First-principles data

Formula & Method & Remark & Result & experiment \\
\hline
hexagonal moly disilicide & DFT-r2SCAN & without LO-TO splitting & highest-frequency Γ mode without LO–TO splitting 418 1/cm & MoSi2 (I4/mmm): highest zone-centre phonon 440 cm⁻¹ (Raman scattering) \\
chalcopyrite silver gallium disulfide & DFT-r2SCAN & - & volume 21.5 Å³ per atom & volume 21.30 Å³/atom (diffraction) \\